TaNi6Cd (space group P4/mmm), (001) in-plane biaxial strain of -3% by r²SCAN => volume 12.0 Å^3/atom
Ag3Co3Al (space group R3m) by r²SCAN (remark: doubtful) => volume 14.3 Å^3/atom
VZnGa2 (space group I-4m2), -1.2% uniaxial strain along [001] by r²SCAN => volume 14.1 Å^3/atom
rock-salt YN (space group Fm-3m), +0.8% biaxial strain in the (110) plane by r²SCAN => volume 14.9 Å^3/atom; vs lab value: unstrained YN (Fm-3m): volume 14.50 Å³/atom (diffraction)
AgBr3 (space group R-3m) by AM05 => volume 31.2 Å^3/atom
C10H16N4O4 (space group P21/c), at 3 GPa by HSE06+D3(BJ) => volume 8.2 Å^3/atom; vs lab value: C10H16N4O4 (P21/c) at ambient pressure: volume 9.21 Å³/atom (150 K, diffraction)
RbKOsO2F4 (space group Cm), pressure: 8 GPa by GGA-PBEsol => volume 13.2 Å^3/atom
Pd3TaTeSe7 (space group Pm), -2.4% strain applied along the [001] axis by rVV10 => volume 22.7 Å^3/atom
Zr2ScRu3 (space group Immm) by r²SCAN => volume 17.4 Å^3/atom
Al4GaN4As (space group I-4m2), +3% strain applied along the [001] axis by PET-MAD-S 1.6 (machine-learned potential) => volume 12.6 Å^3/atom
Mg2Cd3ZnS6 (space group P2/m) by r²SCAN => volume 19.2 Å^3/atom
Hg2Zn3S5 (space group R3m), -2% strain applied along the [1-100] axis by GGA-PBEsol => volume 21.4 Å^3/atom